DFT results

rev-vdW-DF2 gives SnTe4W [P-6m2, no. 187] a volume of 28.4 Å^3/atom.

r²SCAN predicts that berlinite-type BO4P has a volume of 9.6 Å^3/atom. Experimentally, it has a volume of 9.48 Å³/atom (diffraction).

PET-OMat-S (machine-learned potential) predicts that Co3Pd [R-3m, no. 166] (-1% biaxial strain in the (0001) plane) has a volume of 12.0 Å^3/atom.

PBEsol gives rock-salt ScN [Fm-3m] (+1.5% biaxial strain in the (001) plane) a volume of 11.4 Å^3/atom. In experiments on unstrained ScN (Fm-3m), the volume is 10.94 Å³/atom (diffraction).

LDA predicts that Ba2BiO6Ta [I4/m, no. 87] (+1.2% uniaxial strain along [001]) has a volume of 15.2 Å^3/atom.

PET-MAD-S 1.6 (machine-learned potential) gives ordered Na0.5Li0.5BF4 [Amm2, no. 38] a volume of 11.0 Å^3/atom.

MACE-MPA-0 (machine-learned potential) gives AgBrClNa [R3m, no. 160] a volume of 24.8 Å^3/atom.

MACE-MPA-0 (machine-learned potential) gives In3NaP4Sr [P-43m, no. 215] a volume of 28.4 Å^3/atom.

PET-OMat-S (machine-learned potential) gives NdNi2Si2 [I4/mmm, no. 139] a volume of 15.8 Å^3/atom. When it is measured, the volume is 15.53 Å³/atom (diffraction).

PET-OMat-S (machine-learned potential) gives TiO2 [P6222] (-1% biaxial strain in the (10-10) plane) a volume of 20.1 Å^3/atom. In experiments on unstrained TiO2 (P42/mnm), the volume is 10.39 Å³/atom (300 K, diffraction).

MACE-MPA-0 (machine-learned potential) gives HfMo5CN5 [P3m1] a volume of 10.4 Å^3/atom.

MACE-MPA-0 (machine-learned potential) predicts that Ge9Si5 [R3m, no. 160] (-1.6% biaxial strain in the (0001) plane) has a volume of 21.7 Å^3/atom.

LDA predicts that CuNi [C2/m, no. 12] has a volume of 10.4 Å^3/atom.

PBEsol predicts that ordered Hf0.6Zr0.4O2 [R-3m, no. 166] (at 12 GPa) has a volume of 10.2 Å^3/atom.

PBE gives Mn4NiTb [P-62m, no. 189] a volume of 15.8 Å^3/atom.

PBE predicts that AsCaIZn [R3m, no. 160] has a volume of 31.5 Å^3/atom.

PET-MAD-S 1.6 (machine-learned potential) gives beta-CSi a volume of 10.3 Å^3/atom. When it is measured, the volume is 10.35 Å³/atom (diffraction).

PBE+D3 gives half-Heusler CuMgSb a volume of 19.4 Å^3/atom. As measured, CuMgSb (F-43m) has a volume of 19.55 Å³/atom (diffraction).

GFN1-xTB (tight binding) predicts that CNTi2 [Pmm2, no. 25] (-0.8% uniaxial strain along [010]) has a volume of 10.2 Å^3/atom.

CHGNet 0.3.0 (machine-learned potential) gives WMo [Cmmm] (+3% biaxial strain in the (010) plane) a volume of 16.4 Å^3/atom.

PET-MAD-S 1.6 (machine-learned potential) predicts that InVO4 [I41/a] has a volume of 11.0 Å^3/atom. Experimentally, InVO4 (Cmcm) has a volume of 13.53 Å³/atom (diffraction).

CHGNet 0.3.0 (machine-learned potential) predicts that Fe3GeZr2 [P6_3/mmc, no. 194] (-2.4% biaxial strain in the (0001) plane) has a volume of 14.7 Å^3/atom.

EAM (force field) gives AlCu2Ni [R-3m, no. 166] (+0.75% uniaxial strain along [0001]) a volume of 12.8 Å^3/atom.

PBE predicts that ordered Sn0.5Ge0.5 [P6_3mc, no. 186] has a volume of 29.9 Å^3/atom.